crystal  symmetry  case  method  remark  result  lab value
C  Fd-3m  +1.5% uniaxial strain along [001]  DFT-PBE  -  static εr 5.9  unstrained C (diamond, Fd-3m): static permittivity = 5.68 (at 1 GHz)
orthorhombic Zr2MoRu3Si3  Amm2  +1.5% biaxial strain in the (001) plane  DFT (r2SCAN)  -  lattice constant a 3.777 Å; length of lattice vector b 11.14 Å; unit cell dimension c 6.611 Å; ρ 7.948 g/cm³; average nearest-neighbor distance ⟨dNN⟩ 2.532 Å; shortest Si–neighbor distance in the first coordination shell 2.418 Å  -
cotunnite-type strontium hydride  -  -  MACE-MPA-0 (machine-learned potential)  -  atomic volume 15.2 Å3/atom  volume = 14.93 Å³/atom (293 K, diffraction)
hexagonal SnSiC2  P63mc  -1.6% biaxial strain in the (0001) plane  DFT-PBE  -  calculated min. direct gap 2.018 eV  -
monoclinic MgCd2  C2/m  +1% biaxial strain in the (001) plane  DFT-PBEsol  -  longest Cd–neighbour distance in the first coordination sphere 3.149 Å; strain component in the direction normal to (001) -0.836 %  -
orthorhombic Hf2TiO6  Immm  at 8 GPa  DFT-PBEsol  -  atomic volume 9.9 Å3/atom  -
trigonal Zr3S2Se4  P-3m1  on the lattice of Sn3S2Se4  rev-vdW-DF2  -  effective mass of electrons 0.56 m₀  -
InGa2AlP4  Cm  -  TPSS  -  directional harmonic mean hole mass ⟨1/mh*⟩⁻¹ 0.236 m₀  -
hexagonal ThHg2  P63/mmc  -  DFT-PBEsol  -  K0 91 GPa  -
PbSn2SSe2  P-3m1  -3.6% biaxial strain in the (11-20) plane  PET-OMat-S (machine-learned potential)  -  lowest Γ-point phonon frequency excluding acoustic modes (imaginary reported as negative) -37.30 cm^-1  -
orthorhombic Cr3GeO8  Pmmm  -  PET-OMat-S (machine-learned potential)  -  atomic volume 9.9 Å3/atom  -
HfTiPtSe6  P3m1  +4.5% biaxial strain in the (0001) plane  PBE+D3(BJ)  doubtful  DOS near EF (about ±0.2 eV) 0.281 states/eV per atom  -
tetragonal BaSrHfTiO6  P4/nmm  -  DFT (r2SCAN)  -  elastic stiffness constant C33 345.2 GPa; elastic stiffness constant C44 106.1 GPa  -
TiSnS4  Imma  +0.75% biaxial strain in the (100) plane  DFT-PBE  -  lattice constant a 6.961 Å; length of lattice vector b 7.491 Å; unit cell dimension c 10.46 Å; ρ 3.589 g/cm³; average nearest-neighbor distance ⟨dNN⟩ 2.485 Å; shortest S–neighbor distance in the first coordination shell 2.441 Å  -
tetragonal Ga3Al2P5  I-4m2  on the lattice of Ga3Al2As5  LAK  -  calculated min. direct gap 1.999 eV  -
MgCd3Se4  Amm2  -3% uniaxial strain along [100]  DFT (r2SCAN)  -  atomic volume 28.0 Å3/atom  -
hexagonal TaWS4  P-6m2  -1.5% biaxial strain in the (0001) plane  DFT (LDA)  -  atomic volume 17.0 Å3/atom  -
γ-triphosphorus pentanitride  -  -2.4% biaxial strain in the (001) plane  HSE06@PBE  -  calculated band-gap energy 4.10 eV  P3N5 (amorphous): optical gap = 5.1 eV (film, approximate value)
rhombohedral Sb3Al4P4As3  R3m  -  MACE-MPA-0 (machine-learned potential)  -  K0 43 GPa  -
tetragonal TiFeCoPt  P4mm  +3% uniaxial strain along [110], other dimensions held  DFT-PBE  -  DOS near EF (about ±0.2 eV) 0.928 states/eV per atom; mean magnitude of the group velocity on the Fermi surface 2.127 10⁵ m/s; electron spin polarization in an energy window around EF -69.66 %; maximum spin magnetic moment on a single atom 2.308 μ_B; uniaxial stress (tension positive) 7.845 GPa  -
tetragonal Pb5C2Ge3  I-4m2  -  PET-OMAD-S (machine-learned potential)  without LO-TO splitting  ω_max(Γ) 425 cm^-1  -
monoclinic Sb2Cl3Br3  Pm  -  PBE+D3(BJ)  -  average nearest-neighbor distance at the 6-coordinate Sb site 2.764 Å  -
Zn2SnO4  Pbam  -  PBE+D3(BJ)  -  calculated min. direct gap 1.432 eV  -
monoclinic HfTa3C4  C2/m  -  PET-OMat-S (machine-learned potential)  -  lowest Γ-point phonon frequency excluding acoustic modes (imaginary reported as negative) 97.18 cm^-1  -
L10 PdFe  P4/mmm  spins ferromagnetic  SCAN  -  DOS near EF (about ±0.4 eV) 0.578 states/eV per atom; electron spin polarization in an energy window around EF -56.13 %; maximum spin magnetic moment on a single atom 3.163 μ_B  PdFe (P4/mmm): ordered moment = 3.01 μB (for Fe, extrapolated from room temperature to 0 K, by neutron diffraction)
orthorhombic germanium telluride  Cmcm  -  rev-vdW-DF2  -  ρ 5.985 g/cm³; average nearest-neighbor distance ⟨dNN⟩ 2.733 Å; lattice constant a 4.233 Å; length of lattice vector b 12.20 Å; unit cell dimension c 4.302 Å; average nearest-neighbor distance at the 5-coordinate Te site 2.965 Å  GeTe (rhombohedral, low-temperature, R3m): density = 6.2 g/cm³ (experimental density)
trigonal CdHg2SeTe2  P3m1  -  Stillinger-Weber (force field)  without LO-TO splitting  ω_max(Γ) 204 cm^-1  -
tetragonal Li2PdH4  I4/mmm  -  DFT-PBEsol  -  effective mass of electrons 0.33 m₀  -
tetragonal praseodymium oxychloride  P4/nmm  +3% biaxial strain in the (001) plane  DFT-PBE  -  DOS near EF (about ±0.2 eV) 4.009 states/eV per atom; electron spin polarization in an energy window around EF 100 %; maximum spin magnetic moment on a single atom 1.958 μ_B  -
hexagonal AlP3N4  P-6m2  -  r²SCAN+rVV10  -  DOS near EF (about ±0.2 eV) 0.257 states/eV per atom  -
monoclinic nickel diarsenide  C2/c  +3% uniaxial strain along [001]  r²SCANh  doubtful: the step to a band edge, which was taken from another method's bands, may not hold here  calculated band-gap energy 0.94 eV  unstrained NiAs2 (β, rammelsbergite, marcasite type, Pnnm): band gap = 0.05 eV (ceramic, approximate thermal gap from 400-500 K data, sintered sample, resistivity versus temperature)
hexagonal K6ZnSe4  P63mc  +1.5% biaxial strain in the (0001) plane, other dimensions held  DFT (r2SCAN)  -  effective mass of electrons 0.32 m₀  -